{"compound": "chalcopyrite MgSiAs2", "system": "Sn_As center, dopant: Sn, 12.5%", "measured": "undoped MgSiAs2 (I-42d): band gap 1.83 eV", "method": "LAK", "calculated width of the largest electronic gap close to E_F [eV]": 0.662, "calculated ε(lowest unoccupied) − ε(highest occupied) [eV]": 0.662}
{"compound": "Sr4TiCoO8", "space_group": "Cmmm", "system": "S_O center (next to 1 Co), 1/16 substitution", "method": "r2SCAN", "calculated width of the largest electronic gap close to E_F [eV]": 0.469, "calculated ε(lowest unoccupied) − ε(highest occupied) [eV]": 0.469}
{"compound": "CuAu-ordered CuInS2", "system": "Au_In center, 1/8 substitution", "measured": "undoped CuInS2 (I-42d): band gap 1.5 eV (optical absorption and thermoreflectance)", "method": "HSE06", "calculated width of the largest electronic gap close to E_F [eV]": 0.925, "calculated ε(lowest unoccupied) − ε(highest occupied) [eV]": 0.000}
{"compound": "orthorhombic AgCNS", "system": "Ti_Ag center, 1/8 substitution", "measured": "AgCNS (C2/c): band gap 3.4 eV (powder, nanostructure, diffuse reflectance)", "method": "r2SCAN", "calculated width of the largest electronic gap close to E_F [eV]": 1.244, "calculated ε(lowest unoccupied) − ε(highest occupied) [eV]": 0.605}
{"compound": "Ga4AlBP6", "space_group": "P3m1", "system": "neutral Al_B center, 48-atom supercell", "method": "PBEsol+D3", "calculated width of the largest electronic gap close to E_F [eV]": 0.584, "calculated ε(lowest unoccupied) − ε(highest occupied) [eV]": 0.584}
{"compound": "SnGe4Si7", "space_group": "P3m1", "method": "HSE06", "calculated width of the largest electronic gap close to E_F [eV]": 0.296, "calculated ε(lowest unoccupied) − ε(highest occupied) [eV]": 0.296}
{"compound": "SiO2", "space_group": "Ibam", "system": "Se_Si center (site 1 of 2), 1/12 substitution", "measured": "undoped SiO2 (phase not stated): band gap 9.0 eV (300 K)", "method": "PBEsol", "calculated width of the largest electronic gap close to E_F [eV]": 3.521, "calculated ε(lowest unoccupied) − ε(highest occupied) [eV]": 3.521}
{"compound": "Cs2VBr6", "space_group": "Fm-3m", "system": "Sb_V center, 1/4 substitution", "method": "HSE06", "remark": "doubtful", "calculated width of the largest electronic gap close to E_F [eV]": 0.742}
{"compound": "Mg2Zn2S3Se", "space_group": "R3m", "system": "Al_Zn center (next to 4 S), 1/8 substitution", "method": "HSE06", "calculated width of the largest electronic gap close to E_F [eV]": 2.670, "calculated ε(lowest unoccupied) − ε(highest occupied) [eV]": 0.000}
{"compound": "hexagonal Y2O3", "space_group": "P-3m1", "system": "F_O center (6-fold site), 1/18 substitution", "measured": "undoped Y2O3 (cubic, Ia-3): band gap 5.6 eV", "method": "HSE06", "calculated width of the largest electronic gap close to E_F [eV]": 5.131, "calculated ε(lowest unoccupied) − ε(highest occupied) [eV]": 0.000}
{"compound": "BaZrAs2O8", "space_group": "P-3", "system": "Ti_As center, 1/6 substitution", "method": "r²SCAN+D3(BJ)", "calculated width of the largest electronic gap close to E_F [eV]": 4.672, "calculated ε(lowest unoccupied) − ε(highest occupied) [eV]": 0.000}
{"compound": "YSc3In2N6", "space_group": "Amm2", "method": "r²SCAN0", "calculated width of the largest electronic gap close to E_F [eV]": 2.865, "calculated ε(lowest unoccupied) − ε(highest occupied) [eV]": 2.865}
{"compound": "scheelite-type BaMoO4", "space_group": "I41/a", "system": "Mg_Mo center, 1/4 substitution", "measured": "undoped BaMoO4 (scheelite, I41/a): optical gap 4.5 eV (powder, ball-milled 5 h at 500 rpm, crystallite size 24 nm, UV-Vis absorption)", "method": "rMS-RPBEl", "remark": "doubtful: the result may owe much to the strain of another method's geometry", "calculated width of the largest electronic gap close to E_F [eV]": 1.616, "calculated ε(lowest unoccupied) − ε(highest occupied) [eV]": 1.013}
{"compound": "Hf2TiS5Se", "system": "two-dimensional crystal", "method": "LAK", "calculated width of the largest electronic gap close to E_F [eV]": 1.008, "calculated ε(lowest unoccupied) − ε(highest occupied) [eV]": 1.008}
{"compound": "HfZrO4", "space_group": "I41/a", "system": "neutral V_O center, 24-atom supercell", "method": "HSE06@PBE", "calculated width of the largest electronic gap close to E_F [eV]": 3.388, "calculated ε(lowest unoccupied) − ε(highest occupied) [eV]": 1.864}
{"compound": "MgZnSiO4", "space_group": "C2/m", "system": "Ge_Si center, 1/4 substitution", "method": "Hartree-Fock", "calculated width of the largest electronic gap close to E_F [eV]": 14.02, "calculated ε(lowest unoccupied) − ε(highest occupied) [eV]": 14.02}
{"compound": "RbLiAg2Br4", "space_group": "I222", "system": "neutral Ag vacancy, 32-atom cell", "method": "PBEsol", "calculated width of the largest electronic gap close to E_F [eV]": 1.837, "calculated ε(lowest unoccupied) − ε(highest occupied) [eV]": 0.000}
{"compound": "ZrPt2S3Se3", "space_group": "P3m1", "method": "LDA", "calculated width of the largest electronic gap close to E_F [eV]": 0.229, "calculated ε(lowest unoccupied) − ε(highest occupied) [eV]": 0.229}
{"compound": "Ag2PbSnCl6", "space_group": "R3", "system": "Zn_Ag center (site 2 of 2), dopant: Zn, 25%", "method": "HSE06", "calculated width of the largest electronic gap close to E_F [eV]": 3.482, "calculated ε(lowest unoccupied) − ε(highest occupied) [eV]": 0.000}
{"compound": "Hg2TeBr3", "space_group": "P21/c", "measured": "band gap 2.03 eV (optical absorption edge)", "method": "HSE06+D3(BJ)", "calculated width of the largest electronic gap close to E_F [eV]": 2.733, "calculated ε(lowest unoccupied) − ε(highest occupied) [eV]": 2.733}
{"compound": "α-GeTe", "system": "Cr_Ge center, dopant: Cr, 6.25%", "measured": "undoped GeTe (R3m): optical gap 0.8 eV (crystalline, approximate absorption edge, probably Burstein-shifted above the true gap)", "method": "HSE06", "calculated width of the largest electronic gap close to E_F [eV]": 0.242, "calculated ε(lowest unoccupied) − ε(highest occupied) [eV]": 0.000, "total magnetic moment per cell [μ_B]": 4, "maximum site-projected spin moment [μ_B]": 3.913}
{"compound": "Ba2BiNbO6", "space_group": "R3", "system": "neutral O vacancy (3-fold site), 30-atom cell", "measured": "Ba2BiNbO6 (double perovskite, R-3): band gap 2.8 eV (film, 300 K, UV-vis-NIR absorption)", "method": "DD-RSH-CAM", "calculated width of the largest electronic gap close to E_F [eV]": 3.132, "calculated ε(lowest unoccupied) − ε(highest occupied) [eV]": 3.132}
{"compound": "Ga5Al3Sb8", "space_group": "Cmm2", "method": "LDA", "calculated width of the largest electronic gap close to E_F [eV]": 0.307, "calculated ε(lowest unoccupied) − ε(highest occupied) [eV]": 0.307}
{"compound": "kesterite Cu2ZnGeS4", "space_group": "I-4", "system": "Na substituting for Ge, 1 in 4", "measured": "undoped Cu2ZnGeS4 (I-4): band gap 2.25 eV (single crystal, spectroscopic ellipsometry at room temperature)", "method": "HSE06", "calculated width of the largest electronic gap close to E_F [eV]": 1.432, "calculated ε(lowest unoccupied) − ε(highest occupied) [eV]": 0.000}
{"compound": "In2Ga2S3Te3", "system": "two-dimensional crystal", "method": "r²SCAN+SOC", "calculated width of the largest electronic gap close to E_F [eV]": 0.519, "calculated ε(lowest unoccupied) − ε(highest occupied) [eV]": 0.519}
{"compound": "Fe2P2O7", "space_group": "C2/m", "system": "Ge_P center, 1/6 substitution", "method": "HISS", "remark": "doubtful: the cells may differ in a second way, such as a distortion that only some of them made, so their differences needn't come from the stated change", "calculated width of the largest electronic gap close to E_F [eV]": 2.834, "calculated ε(lowest unoccupied) − ε(highest occupied) [eV]": 0.399}
{"compound": "Gd3YO6", "space_group": "R-3", "method": "HSE06", "calculated width of the largest electronic gap close to E_F [eV]": 5.420, "calculated ε(lowest unoccupied) − ε(highest occupied) [eV]": 5.420, "maximum site-projected spin moment [μ_B]": 6.927}
{"compound": "Pb6CdTe7", "space_group": "I4/mmm", "system": "neutral Pb vacancy (site 3 of 3), 28-atom cell", "method": "r2SCAN", "remark": "doubtful: the moment doesn't fit the electron count, so bands are partly filled on this k-mesh", "calculated width of the largest electronic gap close to E_F [eV]": 0.659, "calculated ε(lowest unoccupied) − ε(highest occupied) [eV]": 0.000}
{"compound": "BaAg2SiSTe3", "space_group": "Cm", "system": "Ge_Si center, 1/4 substitution", "method": "mBEEF", "calculated width of the largest electronic gap close to E_F [eV]": 0.757, "calculated ε(lowest unoccupied) − ε(highest occupied) [eV]": 0.757}
{"compound": "MgCd4Zn3S8", "space_group": "Pm", "system": "neutral V_S center (site 3 of 8), 32-atom supercell", "method": "HSE06", "calculated width of the largest electronic gap close to E_F [eV]": 2.175, "calculated ε(lowest unoccupied) − ε(highest occupied) [eV]": 2.175}
{"compound": "Al4CO4", "space_group": "Cmc21", "system": "Se substituting for C, 1 in 6", "method": "HSE06", "calculated width of the largest electronic gap close to E_F [eV]": 2.905, "calculated ε(lowest unoccupied) − ε(highest occupied) [eV]": 1.975}
{"compound": "SrHOI", "space_group": "C2/m", "system": "Br_I center, dopant: Br, 12.5%", "method": "RS-DDH", "calculated width of the largest electronic gap close to E_F [eV]": 6.010, "calculated ε(lowest unoccupied) − ε(highest occupied) [eV]": 6.010}